DFT results

As2 Li4 Pt1 (Pnnm) by r2SCAN -> magnetic moment 0.00 μB/atom
Ba2 Bi4 Cd3 Mg1 (P4̄m2) by r²SCAN+rVV10 -> volume 32.0 Å³/atom
Br6 Mo1 Os1 (Pmm2) by r²SCAN+U+rVV10 -> volume 28.1 Å³/atom
LiInSe₂ (lithium indium diselenide) (P4̄m2) by r2SCAN -> volume 26.1 Å³/atom
Mn1 P1 Pt5 (P4/mmm) by r2SCAN -> bulk modulus 227 GPa
NbI₃ (niobium triiodide) (P6₃/mcm) by r2SCAN (remark: the magnetic order is undecided) -> largest atomic moment 1.17 μB, magnetisation 0.00 T
Cr1 H4 Rb1 (P6̄2m) by r2SCAN -> computed least direct gap 2.64 eV
H5 K2 N1 (Cm) by PBE -> formation energy -0.25 eV/atom
Cl3 Rb1 Ti1 (C2/c) by r²SCAN+U+rVV10 -> formation energy -2.08 eV/atom [experiment: Cl3 Rb1 Ti1 (phase not stated): formation enthalpy -246.6 kcal/mol, or -2.139 eV/atom]
SrGa₂Se₄ (strontium selenogallate) (Cccm) by HSE06, on the structure from HSEsol -> electronic permittivity in HSE06 5.67
B7 H3 O9 (R3) by PBE -> density 0.70 g/cm³, cohesive energy 5.99 eV/atom
Bi1 Cl1 F8 (P2/c) by r²SCAN+D4 -> computed band gap 3.14 eV
Hg1 Sb2 Te5 Tl2 (R3m) by r²SCAN+rVV10 -> formation energy -0.19 eV/atom
TlGaF4 (I4/mcm) by r2SCAN -> magnetic moment 0.00 μB/atom
Na3Ni4F18 (R3) by r²SCAN+U (remark: the magnetic order is undecided) -> largest atomic moment 2.20 μB, magnetisation 0.11 T, lead of parallel spins over the best other order 0.0 meV per magnetic atom
K1 S2 V1 (I4̄2d) by PBE -> density 2.38 g/cm³, cohesive energy 4.09 eV/atom, states at Fermi level 0.40 per eV per atom
Be1 I1 La2 Ni1 (P6̄m2) by r²SCAN+rVV10 -> formation energy -0.72 eV/atom
Bi3Ni2TaO9 (P212121) by r²SCAN+U -> formation energy -1.75 eV/atom
Ag7 F15 Zr1 (Cm) by DD-r²SCANH with spin-orbit coupling -> computed band gap 1.33 eV
Au1 Li1 S2 (C2/m) by r2SCAN -> volume 19.4 Å³/atom
K1 Mn2 Sb1 Te1 (I4mm) by r²SCAN+rVV10 -> formation energy -0.63 eV/atom
Li4 Mn3 Ni3 O10 (P1̄) by r²SCAN+rVV10 -> volume 8.7 Å³/atom
BeF₂ (beryllium fluoride) (I4/mcm) by r²SCAN+rVV10 -> magnetic moment 0.00 μB/atom
HgBr₂ (mercuric bromide) (P4₂/mnm) by r2SCAN -> magnetic moment 0.00 μB/atom
kyawthuite (bismuth antimonate) (C2/c) by r2SCAN -> volume 13.1 Å³/atom [experiment: volume 12.86 Å³/atom (293 K, diffraction)]
Ba2 La1 Sb4 (R3̄m) by r2SCAN -> density 5.53 g/cm³, energy above competing phases 130 meV/atom, cohesive energy 3.66 eV/atom, states at Fermi level 0.85 per eV per atom
F6 Pd1 Rb2 (Fm3̄m) by HSE06 -> formation energy -2.20 eV/atom
Y2ZnSe4 (Fd-3m) by HSE06+D3 -> computed band gap 1.02 eV
Al6 La2 Mg2 Pd9 (R3̄m) by PBE -> formation energy -0.81 eV/atom
Li1 S4 V3 (P3̄m1) by r2SCAN -> volume 15.8 Å³/atom
SbSeI (antimony selenoiodide) (P3m1) by diffusion Monte Carlo on cohesion (with LDA's fixed nodes, against r²SCAN+rVV10) -> correction by diffusion Monte Carlo to the cohesive energy -0.23 eV per atom
Cs2Tl7I9 (C2/m) by PBE -> volume 75.8 Å³/atom